cubic indium digermanate was studied in HSE, where its calculated E_g equals 3.12 eV. As measured, In2Ge2O7 (C2/m) has a band gap of 4.43 eV.

Within evGW0@r2SCAN, hexagonal cuprous cyanide (CuCN) [P6mm] (lattice parameters set to AuCN values) is found to have a calculated E_g of 2.53 eV.

Within HSE, HfV3CN2 [Imm2] is found to have a calculated E_g of 0.00 eV.

rhombohedral ordered PbSe0.5Te0.5 [R-3m] was studied in HSEsol, where its calculated E_g equals 0.80 eV. As measured, PbSe0.5Te0.5 (alloy, Fm-3m) has a band gap of 0.3 eV (300 K, optical gap).

tetragonal ordered ScMg0.5Zn0.5 [P4/mmm] was studied in HSE, where its calculated E_g equals 0.00 eV.

trigonal NbSn3S2Se6 [P3m1] was studied in HSE06+D3(BJ), where its calculated E_g equals 0.00 eV.

Within HSE, tetragonal HfRuCuSi2 [I-4m2] (+2.25% (001) biaxial strain) is found to have a calculated E_g of 0.00 eV.

Within N12-SX, rhombohedral Ga5N2P3 [R3m] is found to have a calculated E_g of 0.00 eV.